Calculated properties

When ordered Cd₀.₂Zn₀.₈S (space group R3m) (biaxially strained by -2.4% in the (0001) plane) is calculated with PBEsol, the lattice constant a is 3.751 Å, the cell parameter along the c axis is 48.34 Å, the mass density is 4.520 g/cm3, the ⟨d_NN⟩ is 2.322 Å, the distance from cadmium to the closest atom in its first coordination shell is 2.458 Å and the maximum first-shell Cd–neighbour separation r_max is 2.494 Å. When HfZrSnO₆ (space group P3m1) is calculated with SevenNet-0 (machine-learned potential), the lowest optical phonon frequency at Γ (imaginary shown as negative) is 85.81 1/cm. We ran PBE+D3 on Bi₂O₂Se (space group R3̄m) (remark: without LO-TO splitting) and found that its highest phonon wavenumber at q = 0 (without LO–TO splitting) is 317 1/cm. When SrSc₂SnO₆ (space group R32) is calculated with PBEsol (remark: without LO-TO splitting), the highest phonon wavenumber at q = 0 (without LO–TO splitting) is 726 1/cm. When CuSe (space group Fm3̄m) is calculated with PBEsol, the average DOS within approximately ±0.2 eV of the Fermi level is 0.491 states/eV per atom, the mean Fermi velocity ⟨v_F⟩ is 8.582 10⁵ m/s, the G_VRH is 36.12 GPa, the isotropic Young's modulus in the Voigt–Reuss–Hill (VRH) scheme is 97.29 GPa, the elastic tensor component C11 is 200.6 GPa and the elastic tensor component C12 is 58.44 GPa. We ran PBE on GaAlSbBi (space group Pmm2) and found that its theoretical energy gap is 0.00 eV. When SiC (space group Pmma) (under 8 GPa pressure) is calculated with PBE (remark: doubtful: the cell's symmetry or starting geometry may have kept it from a lower structure), the mean atomic volume is 10.2 Å3/atom. Measurements on SiC (R3m) at ambient pressure find a volume of 10.33 Å³/atom (diffraction). We ran r2SCAN+D3(BJ) on ordered In₀.₅Ga₀.₅Sb (space group P3m1) (under 6 GPa pressure) and found that its mean atomic volume is 28.4 Å3/atom. We ran PBE0@PBE on CaGa₂SnO₆ (space group R3̄) (under 3 GPa pressure) and found that its theoretical E_g^dir is 5.964 eV. When Lu2Si2O7 (space group C2/m) (+2.4% uniaxial strain along [100]) is calculated with PBEsol (remark: without LO-TO splitting), the highest phonon wavenumber at q = 0 (without LO–TO splitting) is 1048 1/cm. We ran RPBE on InGaO₃ (space group R32) (+2.4% biaxial strain parallel to (0001), zero out-of-plane strain) and found that its m_e* is 0.11 m0. When CuCdS₂ (space group P4̄m2) (under 2 GPa pressure) is calculated with RPBE, the mean atomic volume is 21.8 Å3/atom. We ran PBEsol on a sheet of TaSe2 (+2% uniaxial strain in its plane, at right angles to a shortest lattice vector, other dimensions held) and found that its work function Φ is 5.47 eV. We ran r2SCAN on Cu₂PbSiO₄ (space group Pmmm) (remark: doubtful: it includes the strain energy of another functional's geometry) and found that its E_form is -0.96 eV per atom. We ran PBE on PtCoO₂ delafossite (-2.25% biaxial strain parallel to (0001), zero out-of-plane strain) and found that its theoretical energy gap is 0.00 eV. As measured, unstrained PtCoO2 (delafossite 3R, R-3m) has a band gap of 0 eV (metallic, no gap). When LaCrGe₃ (space group P6₃/mmc) (biaxially strained by +3% in the (112̄0) plane) is calculated with LDA, the average DOS within approximately ±0.2 eV of the Fermi level is 0.455 states/eV per atom, the degree of spin polarisation around E_F is -39.19 % and the highest spin magnetic moment among all atomic sites is 1.477 μ_B. When unstrained LaCrGe3 (P63/mmc) is measured, the ordered moment is 1.22 μB (for Cr, by neutron diffraction). We ran PBE on PbSiGe2 (space group R3m) (+2.4% uniaxial strain along [0001], other dimensions held) and found that its average DOS within approximately ±0.2 eV of the Fermi level is 0.169 states/eV per atom, its mean Fermi velocity ⟨v_F⟩ is 6.466 10⁵ m/s, its strain energy per atom is 4.511 meV per atom and its uniaxial stress (tension positive) is 2.139 GPa. When Hf₂ZrNb₂N₅ (space group I4mm) (biaxially strained by +1.6% in the (100) plane) is calculated with PBE, the mean atomic volume is 11.7 Å3/atom. We ran PBEsol on CsBi₂ (space group Fd3̄m) and found that its lattice constant a is 9.636 Å, its mass density is 8.180 g/cm3 and its ⟨d_NN⟩ is 3.603 Å. When it is measured, a = 9.76 Å (C15 Cu2Mg type). We ran TPSS on ordered TiSi₀.₇₅Ge₀.₂₅ (space group P2/m) and found that its average DOS within approximately ±0.2 eV of the Fermi level is 0.524 states/eV per atom. When ScGa₂In₃N₆ (space group C2/m) is calculated with LDA, the m_e* is 0.14 m0. We ran PBEsol on HfMoO₅ (space group C2/m) (-1.6% uniaxial strain parallel to [100]) and found that its strain energy per atom is 2.179 meV per atom. When Rb2NiTe2 (space group Immm) (-2% uniaxial strain along [010]) is calculated with MACE-MPA-0 (machine-learned potential), the mean atomic volume is 34.5 Å3/atom. We ran PBE on NiAs-type AlAs (space group P63/mmc) (remark: doubtful: it includes the strain energy of another functional's geometry) and found that its energy difference ΔE with respect to the zincblende phase is 244.8 meV per atom.